First-principles data

Q: What does HSEsol give for hexagonal Mo1 N3 Ta2 (space group P-62m, hexagonal)?
A: The calculated band gap E_g is 0.0 eV.

Q: What does LAK give for orthorhombic Al2 Ca1 Ge1 Pd1 (space group Fmm2, orthorhombic)?
A: The calculated band gap E_g is 0.0 eV.

Task: estimate the HSE06 result for the (010) surface of Cs2TiF4Cl2 (space group C2/m) (13.7 Å film).
Answer: calculated band gap E_g 4.8 eV

Task: estimate the PBEsol result for the (11-20) surface of trigonal Hf1 N3 Nb1 Ti1 (space group P3m1, trigonal) (4.6 Å film).
Answer: calculated band gap E_g 0.0 eV

Q: What does HSE06 give for tetragonal Au1 Bi2 Ca1 (space group I4/mmm, tetragonal)?
A: The calculated band gap E_g is 0.0 eV.

Q: What does LAK give for Li4Bi4Se3S (space group Cm)?
A: The calculated band gap E_g is 0.0 eV.

Q: What does MS0 give for hexagonal Bi2 Fe1 Sc3 Ti3 (space group P-62m, hexagonal)?
A: The calculated band gap E_g is 0.0 eV.

Task: estimate the mTASK result for an ultrathin sheet of monoclinic Nb1 S2 Se2 W1 (space group C2/m, monoclinic) (2 layers).
Answer: calculated band gap E_g 0.0 eV

Q: What does rev-vdW-DF2 give for an ultrathin sheet of monoclinic Mo3 S10 Ti2 (space group Cm, monoclinic) (2 layers)?
A: The calculated band gap E_g is 0.0 eV.

Q: What does HSEsol give for the (100) surface of orthorhombic Mg3 S1 Se2 (space group Immm, orthorhombic) (5.7 Å film)?
A: The calculated band gap E_g is 1.1 eV.

Q: What does HISS give for the (100) surface of tetragonal Cd4 Mg1 Se5 (space group I-4, tetragonal) (19.1 Å film)?
A: The calculated band gap E_g is 1.7 eV.

Q: What does SCAN+rVV10 give for rocksalt mercuric telluride?
A: The calculated band gap E_g is 0.0 eV.
Experiment gives HgTe (F-43m) a band gap of 0.0 eV (300 K).

Task: estimate the LDA result for rhombohedral Cl2 F2 La2 Se1 (space group R-3m, rhombohedral).
Answer: calculated band gap E_g 2.5 eV

Task: estimate the HISS result for rhombohedral Co1 F6 Pt1 (space group R-3, rhombohedral).
Answer: calculated band gap E_g 4.3 eV

Task: estimate the HSEsol result for the (101) surface of tetragonal calcium chloride (13.9 Å film).
Answer: calculated band gap E_g 6.3 eV
Experiment gives bulk CaCl2 (Pnnm) a band gap of 10.5 eV (single crystal, XPS and quantum yield).

Task: estimate the r²SCAN+rVV10 result for monoclinic Al1 Au1 Ca1 Mg1 (space group C2/m, monoclinic).
Answer: calculated band gap E_g 0.0 eV

Q: What does PBEsol give for the (010) surface of rhombohedral Cd1 Hg2 Te5 Zn2 (space group R3m, rhombohedral) (4.5 Å film)?
A: The calculated band gap E_g is 1.8 eV.

Task: estimate the HISS result for the (010) surface of ScVO4 (space group P2/c) (5.2 Å film).
Answer: calculated band gap E_g 5.1 eV
As measured, bulk ScVO4 (I41/amd) has an optical gap of 3.49 eV (77 K, lowest band of the luminescence excitation spectrum).

Task: estimate the HSE12s result for tetragonal Co2 Si2 W1 (space group I4/mmm, tetragonal).
Answer: calculated band gap E_g 0.0 eV

Q: What does HSE06 give for the (100) surface of triclinic Mo1 Nb3 Ta1 (space group P-1, triclinic) (10.3 Å film)?
A: The calculated band gap E_g is 0.0 eV.

Q: What does PBEsol give for the (010) surface of KLiBr2 (space group Cmcm) (7.2 Å film)?
A: The calculated band gap E_g is 4.0 eV.

Task: estimate the LDA result for an ultrathin sheet of triclinic silver(II) triflate (space group P-1, triclinic) (2 layers).
Answer: calculated band gap E_g 0.0 eV

Q: What does HSE06 give for Mo2GeSi3 (space group P4mm)?
A: The calculated band gap E_g is 0.0 eV.

Task: estimate the r2SCAN result for monoclinic Al3 In1 La4 Zn4 (space group Pm, monoclinic).
Answer: calculated band gap E_g 0.0 eV